Simulation summary

Calculations on CrBS3 (R-3c) with DFT-r2SCAN yield a mass density of 3.26 g cm⁻³, an energy above the lowest-energy combination of other phases of 104 meV/atom and a cohesive energy per atom of 4.37 eV atom⁻¹.
With r²SCAN+U, we obtain for Tl7Fe2F11 (C2/m) a maximum on-site magnetic moment of 3.43 Bohr magnetons, a μ0M of 0.00 T and a lowest energy among non-FM spin configurations, referenced to FM of -29 meV per magnetic atom.
Calculations on VNiCs2F6 (No. 225) with DFT-r2SCAN yield an E_f of -2.8 eV atom⁻¹.
With PBEsol against the same mixture, we obtain for TaSCl3 (No. 2) (compare: mixture) a formation energy with respect to competing phases (PBEsol) of 31 meV/atom.
Calculations on PrNiGe2 (Cmcm) with DFT-PBE yield a volume per atom of 19 A^3/atom.
Calculations on Co2CaO4 (No. 62) with r²SCAN+U yield a bulk modulus of 216 GPa.
With DFT-r2SCAN, we obtain for In13Zr4Mg3 (No. 83) a mass density of 7.21 g cm⁻³, an energy above the lowest-energy combination of other phases of 30 meV/atom, a cohesive energy per atom of 3.22 eV atom⁻¹ and a density of states at the Fermi level of 0.43 per eV per atom.
Calculations on RbClO4 (rubidium perchlorate) (No. 62) with r²SCAN+rVV10 yield an E_f of -0.8 eV atom⁻¹. Experiment gives RbClO4 (Pnma) a formation enthalpy of -437.2 kJ/mol (298.15 K, evaluated thermochemical table).
With DFT-PBE, we obtain for Na2MnFeH6 (Fm-3m) a calculated Eg of 0.0 eV.
Calculations on Th2GeO6 (No. 142) with DFT-r2SCAN yield a volume per atom of 13 A^3/atom.
With r²SCAN+U, we obtain for TiUBa2O6 (No. 139) an E_f of -3.4 eV atom⁻¹.
With DFT-PBEsol, we obtain for Au3La3Sb4 (No. 220) a total magnetic moment per atom of 0.0 μB per atom.